Calculated properties

perovskite HoScO3 | G0W0 from r2SCAN (remark: 4f levels left out) | calculated Eg (G0W0): 7.22 eV [lab value: HoScO3 (Pnma): band gap 5.95 eV (film, ellipsometry)]
Sr16Sc15SbO40 [Cm, monoclinic] | HSE06 | calculated band gap: 3.70 eV
CuIr2O6 [P321] | r²SCAN | incompressibility: 250 GPa
TaNi5 [C2/m, monoclinic], (310) facet, spin-restricted | r2SCAN+rVV10 | surface energy per unit area: 2.77 J/m2